How well do first-principles methods describe CaCO3 (C2)?

Volume. Calculations give 12.34 Å³/atom with r2SCAN0 and 12.46 Å³/atom with r2SCAN. In the lab it is 12.37 Å³/atom (diffraction).